GdTaO4 in P2/c
functional: HSE06
computed least direct gap: 6.08 eV
computed band gap with spin-orbit coupling: 5.63 eV

AgPaO3 in Pnma
functional: HSE06
computed least direct gap: 3.78 eV
computed band gap with spin-orbit coupling: 3.42 eV
density: 8.68 g/cm³
energy above competing phases: 9 meV/atom

K2Na2Hg3MoS8 in P2
functional: HSE06
computed least direct gap: 1.98 eV

La2CdNiO6 in P21/c
functional: HSE06
computed least direct gap: 2.64 eV
computed band gap with spin-orbit coupling: 2.26 eV

Li2La5Y3Si6O24(O2) in P3
functional: HSE06
computed least direct gap: 5.12 eV
computed band gap with spin-orbit coupling: 5.03 eV

LaOI in I4/mmm
functional: HSE06
computed least direct gap: 4.80 eV
expt.: LaOI (P4/nmm): band gap = 4.82 eV (powder, diffuse reflectance)

MgScReN4 in Imma
functional: HSE06
computed least direct gap: 2.70 eV
computed band gap with spin-orbit coupling: 2.62 eV

Tl12SiO4(TeO3)4 in I-43m
functional: r2SCAN
computed least direct gap: 1.91 eV